* Ba2CaSe3 in P-3m1, #164, in the Ba2CaS3 lattice: HSE06 hybrid DFT computed smallest direct gap 2.993 eV
* ordered AlAs0.6Sb0.4 in Imm2, #44, +1% biaxial strain parallel to (001): SCAN volume 26 Å³/atom
* Pd2PtSn in P4/mmm, #123: HISS (remark: without LO-TO splitting) highest zone-center phonon frequency 205 cm-1
* In3Sn2PbSb3 in R3, #146: MACE-MPA-0 (machine-learned potential) volume 31 Å³/atom
* VMnGa in I4mm, #107, under uniaxial strain of -1.5% in the [001] direction: HSE06 hybrid DFT computed band gap 0.0 eV
* PdNiB2 in Pmn21, #31: r2SCAN meta-GGA density of states within about 0.2 eV of the Fermi level 0.367 states/eV per atom
* MgScIrRh in F-43m: DFT (PBEsol) volume 15 Å³/atom
* 6H-cadmium(II) iodide in P3m1, #156: HSE06+D3(BJ) lowest optical phonon at the zone centre (negative if imaginary) 16.55 cm⁻¹
* Mg3V2O8 in Cmce, -1% biaxial strain in the (001) plane: r2SCAN meta-GGA lattice constant a 5.971 Å, lattice constant b 11.32 Å, lattice constant c 8.352 Å, density 3.562 g/cm³, mean distance to the nearest neighbour 1.785 Å, shortest distance from V to its first shell of neighbours 1.693 Å; vs experimental value: Mg3V2O8 (orthorhombic, Cmce): a = 6.065, b = 11.442, c = 8.316 Å (powder XRD, on the paper's own axes); unstrained Mg3V2O8 (orthorhombic, Cmce): density 3.473 g/cm³ (calculated from X-ray cell)
* ScAlCO in R-3m: HSE06 hybrid DFT formation energy -1.9 eV/atom
* CdAlNO in Pmc21, #26: MACE-MPA-0 (machine-learned potential) shear modulus (Hill average) 47.51 GPa, Young's modulus (Hill average) 126.5 GPa, Poisson's ratio (Hill average) 0.331, longitudinal speed of sound in a polycrystal 5.916 km/s, transverse speed of sound in a polycrystal 2.972 km/s, elastic Debye temperature 421.2 K
* Cs2Sn2Te5S in P1, #1: r2SCAN meta-GGA hole mass (harmonic mean over directions) 1.184 m_e, shear modulus (Hill average) 5.75 GPa, Young's modulus (Hill average) 14.87 GPa, highest zone-centre vibration of the computed cell 313.0 cm⁻¹, energy of mixing from CsSnS3 and CsSnTe3 in the P-1 structure 21.48 meV/atom, Poisson's ratio (Hill average) 0.292
* Ta5W in Cmmm: MS-PBEl density of states within about 0.2 eV of the Fermi level 1.117 states/eV per atom
* Ti4NbCo in P4/mmm, #123: DFT (PBEsol) density of states within about 0.4 eV of the Fermi level 1.198 states/eV per atom, spin polarisation near the Fermi level -0.27 %, largest spin moment on one atom 0.322 μB
* HfRhPt in Imm2, #44: PET-OMAD-S (machine-learned potential) shear modulus (Hill average) 51.69 GPa, Young's modulus (Hill average) 142.4 GPa, Poisson's ratio (Hill average) 0.378, longitudinal speed of sound in a polycrystal 4.017 km/s, transverse speed of sound in a polycrystal 1.781 km/s, elastic Debye temperature 236.6 K
* Ga2PbTe4 in C2/m, #12: DFT (PBEsol) volume 32 Å³/atom